rhombohedral Sc$_2$O$_3$ (R$\bar{3}$c, #167), O$_\text{i}^{0}$, O-rich limit, 40-atom supercell | r²SCAN+rVV10 (remark: doubtful: it includes the strain energy of another functional's geometry) | defect formation energy 1.26 eV
tetragonal SrTiO3 (I4/mcm) | DFT-r2SCAN | bulk modulus 186 GPa [experiment: SrTiO3 (cubic perovskite, Pm-3m): bulk modulus 174 GPa (adiabatic)]
trigonal AlB$_2$P$_2$As (P3m1, #156) | DFT-PBE | softest optical mode frequency at q = 0 (negative if unstable) 109.4 cm⁻¹ | mean electronic dielectric constant ε$_∞$ 9.966
monoclinic ScVAs$_2$Br$_2$ (Pm, #6), two-dimensional crystal, layer count 1 | PBE+D3(BJ) | theoretical band-gap energy 0.68 eV
cubic SrEuTi$_2$O$_6$ (Fm$\bar{3}$m, #225) | PBEsol+U | net magnetization 0.70 Bohr magnetons per atom
orthorhombic WP$_2$, (010)-oriented surface, 5.5 Å thick | MACE-MPA-0 (machine-learned potential) | γ$_{surf}$ 1.12 J/m²
ScIn2GaO6 (R3), Mo substituting for In (site 2 of 2), 1 in 8 | DFT-PBE (remark: doubtful) | largest on-site spin moment 2.271 μ_B
Hf3ZrC2N2 (Pmm2), neutral N vacancy (next to 6 Hf), 32-atom cell, from the pure elements | MACE-MPA-0 (machine-learned potential) | defect formation energy 3.86 eV
alpha-Hg$_2$MoO$_4$ (C2/c, #15), two-dimensional crystal, layer count 1 | rev-vdW-DF2 | cleaving energy 0.53 J/m²
ordered SnS$_{0.5}$Se$_{0.5}$, two-dimensional crystal | DFT-HSE06 (remark: doubtful: the step to a band edge, which was taken from another method's bands, may not hold here) | electron affinity (EA) 2.99 eV
monoclinic ordered ZnSe$_{0.5}$Te$_{0.5}$ (P2, #3) | PBE+D3(BJ) | m$_h$* (harmonic average over directions) 0.126 mₑ
triclinic ordered In$_{0.75}$Ga$_{0.25}$P (P1, #1), V$_\text{In}^{0}$ (site 2 of 3), 32-atom simulation cell | DFT-PBEsol | average outward breathing displacement of the defect's nearest neighbours -0.333 Å | largest displacement of a host atom 0.437 Å
monoclinic ordered Hf$_{0.5}$Ti$_{0.5}$S$_3$ (Pm, #6), two-dimensional crystal, 2-layer-thick film | r²SCAN+rVV10 | theoretical direct gap E$_g$,dir 0.571 eV
monoclinic TaNb$_2$N$_3$ (Cm, #8), (010)-oriented surface, 7.3 Å thick | DFT-r2SCAN | work function 4.29 eV
Pd₄TeSeS₆ (P1) | PET-MAD-S 1.6 (machine-learned potential) | cell volume per atom 21.5 Å³ per atom
tetragonal CsAgF$_3$ (I4/mcm, #140) | DFT-r2SCAN | unit-cell edge length a 6.349 Å | c-axis length 8.705 Å [experiment: a = 6.489, c = 8.52 Å (powder, X-ray diffraction)]
Ru (Fm-3m) | DFT-PBEsol | average DOS within approximately ±0.2 eV of the Fermi level 1.107 states/eV per atom | average Fermi velocity 6.641 10⁵ m/s
ZrMoS4 (Pmma), neutral Zr vacancy, 24-atom cell, from the pure elements | MACE-MPA-0 (machine-learned potential) (remark: doubtful: it includes the strain energy of another functional's geometry) | defect formation energy 5.84 eV
orthorhombic CoAl$_6$ (Immm, #71) | PET-OMat-S (machine-learned potential) | E$_f$ -0.11 eV atom⁻¹
tetragonal ordered Al$_{0.5}$In$_{0.5}$N (P4/mmm, #123), (110)-oriented surface, 4.4 Å thick | HSE06@PBE | theoretical direct gap E$_g$,dir 2.533 eV [experiment: Al0.5In0.5N (alloy, wurtzite, P63mc): optical gap 2.56 eV (film, sputtered on sapphire, degenerate n-type 10^20-10^21 cm-3, Burstein-Moss shifted)]
rhombohedral In$_2$S$_3$ (R$\bar{3}$c, #167), (10$\bar{1}$1)-oriented surface, 11.0 Å thick | HSE06@PBE | theoretical direct gap E$_g$,dir 1.927 eV [experiment: bulk In2S3 (β, tetragonal, spinel type, I41/amd): smallest direct gap 2.03 eV]
SnPtSe4, sheet | DFT-PBEsol | electron affinity (EA) 4.62 eV
α-HfNCl, V$_\text{Cl}^{0}$, 24-atom simulation cell | PBE+D3(BJ) | average outward breathing displacement of the defect's nearest neighbours 0.022 Å | largest displacement of a host atom 0.063 Å
tetragonal Mg$_2$GaVP$_4$ (I$\bar{4}$, #82), Ga$_\text{V}^{0}$, 32-atom simulation cell | DFT (LDA) | total spin moment m$_s$ of the cell 0.000 μ_B | largest on-site spin moment 0.000 μ_B
WMoSe3Te (P3m1), In substituting for W, 1 in 4 | r²SCAN+rVV10 | theoretical energy separation between the highest filled and lowest empty states 0.000 eV
K2Te (Fm-3m), neutral K vacancy, 24-atom cell | DFT-r2SCAN | average outward breathing displacement of the defect's nearest neighbours 0.112 Å | largest displacement of a host atom 0.124 Å
orthorhombic Ta$_2$NbCN$_2$ (Amm2, #38), (010)-oriented surface, 18.5 Å thick | DFT-r2SCAN | average DOS within approximately ±0.2 eV of the Fermi level 0.338 states/eV per atom
tetragonal ordered Sn$_{0.25}$Si$_{0.25}$Ge$_{0.5}$ (I$\bar{4}$2d, #122), (110)-oriented surface, 4.2 Å film with H-terminated surfaces | DFT-PBE | electron affinity (EA) 3.19 eV
rhombohedral ordered In$_{0.2}$Al$_{0.8}$Sb (R3m, #160) | DFT-PBE | E$_f$ -0.14 eV atom⁻¹
orthorhombic NiCuO$_4$ (Imma, #74), (110)-oriented surface, 6.0 Å thick | DFT-PBEsol | average DOS within approximately ±0.2 eV of the Fermi level 0.503 states/eV per atom | degree of spin polarisation around E$_F$ -70.51 % | largest on-site spin moment 0.354 μ_B
hexagonal HfMoN$_2$ (P$\bar{6}$m2, #187), (11$\bar{2}$0)-oriented surface, 6.0 Å thick | DFT-PBEsol | work function 3.99 eV
orthorhombic ordered SnS$_{1.5}$Te$_{0.5}$ (Ima2, #46) | rev-vdW-DF2 | average DOS within approximately ±0.4 eV of the Fermi level 0.213 states/eV per atom